Computed values

At the r2SCAN meta-GGA level, ordered Ba0.25Sr0.5Ca0.25Te (P2/m) shows an incompressibility of 35 GPa.
According to DFT (PBEsol), TaV5C4 (P4/m) has an incompressibility of 302 GPa.
According to DFT (PBEsol), TiAgGa (P6_3/mmc) has an incompressibility of 126 GPa.
According to r2SCAN meta-GGA, Ti3MoRu3Co (P4mm) has an incompressibility of 228 GPa.
Experiment gives La2O3 (P-3m1) a bulk modulus of 113 GPa (A-type hexagonal). According to PET-OMat-S (machine-learned potential), hexagonal lanthana has an incompressibility of 113 GPa.
According to DFT (PBEsol), Mn5Au3 (P4/mmm) (remark: not the ground state) has an incompressibility of 139 GPa.
According to PET-MAD-S 1.6 (machine-learned potential), PdInF6 (P2_1/c) has an incompressibility of 33 GPa.
According to r2SCAN+D3(BJ), ordered PtS1.5Te0.5 (P3m1) has an incompressibility of 47 GPa.
At the EAM (force field) level, Ta4Pd (I4/m) shows an incompressibility of 177 GPa.
As measured, WN (P-6m2) has a bulk modulus of 383 GPa. At the r2SCAN meta-GGA level, WN (Pnma) shows an incompressibility of 372 GPa.
At the MACE-MPA-0 (machine-learned potential) level, Sn2ZrO4 (P4_2/mbc) shows an incompressibility of 52 GPa.
At the DFT (PBEsol) level, Hf3Zr3CoSb2 (P-62m) shows an incompressibility of 131 GPa.
At the r2SCAN meta-GGA level, PbHg3S4 (P-43m) shows an incompressibility of 52 GPa.
At the EAM (force field) level, CoPt2Cu (P4/mmm) shows an incompressibility of 214 GPa.
According to MACE-MPA-0 (machine-learned potential), Mg3Y4Fe2 (P2/m) has an incompressibility of 40 GPa.
At the SevenNet-l3i5 (machine-learned potential) level, AgFe2SbTe4 (I-42m) (remark: not the ground state; doubtful: it relaxed to a cell whose proportions differ from the given one's by over 8%) shows an incompressibility of 39 GPa.
According to DFT (PBEsol), ordered Hg0.25Cd0.75Se0.25Te0.75 (Cm) has an incompressibility of 43 GPa.
At the GFN1-xTB (tight binding) level, PtNi2Si4 (R-3m) shows an incompressibility of 86 GPa.
At the r2SCAN meta-GGA level, Zr2PdNi3In2 (P-4m2) shows an incompressibility of 152 GPa.
Measurements on O (C2/m) find a bulk modulus of 3.6 GPa (at 8 K, from the isothermal compressibility). At the optB86b-vdW level, α-oxygen (O) (relaxed from C2/m) shows an incompressibility of 6 GPa.
According to r2SCAN meta-GGA, Ta6WPd (I4/mmm) has an incompressibility of 222 GPa.
At the SevenNet-0 (machine-learned potential) level, AgCuHgSnSe4 (Aem2) shows an incompressibility of 44 GPa.
According to MACE-MPA-0 (machine-learned potential), Pb2HgS3 (I4/mmm) has an incompressibility of 23 GPa.
At the DFT (PBEsol) level, MnPd3Ni12 (P4/mmm) shows an incompressibility of 209 GPa.
At the r2SCAN meta-GGA level, CsRbMgH4 (Cmcm) shows an incompressibility of 18 GPa.
According to PET-MAD-S 1.6 (machine-learned potential), ZnAt2 (I-42d) (remark: doubtful: it relaxed to a cell whose proportions differ from the given one's by over 8%) has an incompressibility of 13 GPa.
According to SevenNet-0 (machine-learned potential), Mg2TaN3 (C2/m) has an incompressibility of 179 GPa.
At the GFN1-xTB (tight binding) level, BAl3P2As2 (Cmm2) shows an incompressibility of 82 GPa.
According to r2SCAN meta-GGA, BaFeNiP2 (F222) has an incompressibility of 76 GPa.
According to DFT (PBEsol), Ca2MgTe3 (Immm) has an incompressibility of 43 GPa.
According to rev-vdW-DF2, Sc2S2Se (R-3m) has an incompressibility of 37 GPa.
At the MACE-MPA-0 (machine-learned potential) level, Ni2Cu7Sn3 (Imm2) shows an incompressibility of 120 GPa.